DFT results

As measured, B2F2O3Sn (P31m) has a = 4.507 Å (single crystal, single-crystal X-ray diffraction). At the r²SCAN+rVV10 level, B2F2O3Sn (space group P31m, no. 157) shows an a-axis lattice constant of 4.497 angstrom and a cell parameter along the c axis of 4.670 angstrom.